DFT results

compound & symmetry & case & experiment & functional & mean atomic volume [Å³ per atom] \\
\hline
NbTiN$_2$ & No. 123 & +0.5% uniaxial strain parallel to [001] & - & PET-OMAD-S (machine-learned potential) & 10.0 \\
Ga$_3$In$_3$As$_5$Sb & No. 8 & +0.75% uniaxial strain parallel to [010] & - & PET-MAD-S 1.6 (machine-learned potential) & 26.6 \\
Zn$_2$Sn$_5$O$_7$ & No. 12 & - & - & r2SCAN meta-GGA & 16.4 \\
CsCl-type ZnLa & - & - & volume 26.37 Å³/atom (diffraction) & DFT (PBEsol) & 25.1 \\